Computed values

With r²SCAN+U, we obtain for tetragonal MgFeF<sub>6</sub> [#139] a computed smallest direct band-gap energy E<sub>g</sub>,dir of 0.55 eV.

With DFT-r2SCAN, we obtain for monoclinic Pb<sub>2</sub>CuMoO<sub>6</sub> [#15] a computed smallest direct band-gap energy E<sub>g</sub>,dir of 1.46 eV.

Calculations on monoclinic TlAgF<sub>6</sub> [#14] with DFT-r2SCAN yield a computed smallest direct band-gap energy E<sub>g</sub>,dir of 1.64 eV.

Calculations on CsTl4F5 [C2/m] with DFT-r2SCAN yield a computed smallest direct band-gap energy E<sub>g</sub>,dir of 3.34 eV.

Calculations on tetragonal Chinese purple (BaCuSi<sub>2</sub>O<sub>6</sub>) [#123] with r²SCAN+rVV10 yield a computed smallest direct band-gap energy E<sub>g</sub>,dir of 1.99 eV.

With DFT-HSE06, we obtain for trigonal BaCa<sub>2</sub>Bi<sub>2</sub> [#164] a computed smallest direct band-gap energy E<sub>g</sub>,dir of 1.73 eV.

Calculations on monoclinic K<sub>4</sub>(CO<sub>3</sub>)(O<sub>2</sub>) [#4] with DFT-PBEsol yield a computed smallest direct band-gap energy E<sub>g</sub>,dir of 2.49 eV.

With DFT-HSE06, we obtain for TlBiTe2 [R-3m] a computed smallest direct band-gap energy E<sub>g</sub>,dir of 0.67 eV.

With DFT-HSE06, we obtain for monoclinic Li<sub>4</sub>Sb<sub>2</sub>S<sub>5</sub> [#12] a computed smallest direct band-gap energy E<sub>g</sub>,dir of 0.72 eV.

Calculations on tetragonal K<sub>2</sub>Au<sub>4</sub>S<sub>3</sub> [#121] with DFT-HSE06 yield a computed smallest direct band-gap energy E<sub>g</sub>,dir of 3.27 eV.

With DFT-HSE06, we obtain for hexagonal Na<sub>3</sub>OI [#194] a computed smallest direct band-gap energy E<sub>g</sub>,dir of 1.59 eV.

Calculations on monoclinic bismuth orthotantalate (BiTaO<sub>4</sub>) [#15] with DFT-r2SCAN yield a computed smallest direct band-gap energy E<sub>g</sub>,dir of 3.61 eV. In experiments on BiTaO4 (P-1), the band gap is 2.77 eV (powder, UV-visible diffuse reflectance).

With DFT-HSE06, we obtain for cubic Cs<sub>2</sub>NaScH<sub>6</sub> [#225] a computed smallest direct band-gap energy E<sub>g</sub>,dir of 4.22 eV.

Calculations on cubic NaCaSb [#216] with DFT-HSE06 yield a computed smallest direct band-gap energy E<sub>g</sub>,dir of 2.47 eV.

Calculations on K2TiBr6 [P21/c] with DFT-HSE06 yield a computed smallest direct band-gap energy E<sub>g</sub>,dir of 2.75 eV.

Calculations on monoclinic BaY<sub>2</sub>Se<sub>4</sub> [#12] with HSEsol yield a computed smallest direct band-gap energy E<sub>g</sub>,dir of 2.49 eV, a density of 4.71 g/cm³ and a ΔE vs. competing phases of 45 meV/atom. Experimentally, BaY2Se4 (CaFe2O4 type, Pnma) has a density of 5.23 g/cm³ (pycnometric).

Calculations on La2CrO2Br4 [P21] with r²SCAN+U yield a computed smallest direct band-gap energy E<sub>g</sub>,dir of 1.71 eV.

Calculations on monoclinic Li<sub>2</sub>ZnO<sub>2</sub> [#9] with DFT-HSE06 yield a computed smallest direct band-gap energy E<sub>g</sub>,dir of 4.35 eV.

Calculations on orthorhombic Sn<sub>3</sub>BrCl<sub>5</sub> [#38] with DFT-HSE06 yield a computed smallest direct band-gap energy E<sub>g</sub>,dir of 3.63 eV.

With DFT-HSE06, we obtain for RaLaCuSe3 [Cmcm] a computed smallest direct band-gap energy E<sub>g</sub>,dir of 2.30 eV.

Calculations on triclinic TlYI<sub>4</sub> [#2] with DFT-r2SCAN yield a computed smallest direct band-gap energy E<sub>g</sub>,dir of 3.19 eV.

With DFT-r2SCAN, we obtain for Al2W2O9 [I4/m] a computed smallest direct band-gap energy E<sub>g</sub>,dir of 3.79 eV.

Calculations on monoclinic Sr<sub>2</sub>As<sub>2</sub>O<sub>3</sub>Se<sub>2</sub> [#5] with DFT-r2SCAN yield a computed smallest direct band-gap energy E<sub>g</sub>,dir of 2.86 eV.

Calculations on monoclinic cupric ferrite (CuFe<sub>2</sub>O<sub>4</sub>) [#11] with r²SCAN+rVV10 yield a computed smallest direct band-gap energy E<sub>g</sub>,dir of 0.60 eV.